DFT results

Crystal, Symmetry, System, Functional, Remark, Result, measured
AgSCN, C2/c, -, r²SCAN, without LO-TO splitting, top optical phonon 2183 cm⁻¹, "highest zone-centre phonon = 2150 cm⁻¹ (powder, Raman)"
tetragonal cadmium beryllium telluride CdBeTe2, #122, valence-band holes, r²SCAN + spin-orbit coupling, -, highest power factor over relaxation time (300 K) 5.9 ×10¹⁰ W/(m K² s); highest power factor over relaxation time (600 K) 17 ×10¹⁰ W/(m K² s); highest power factor over relaxation time (900 K) 32 ×10¹⁰ W/(m K² s), -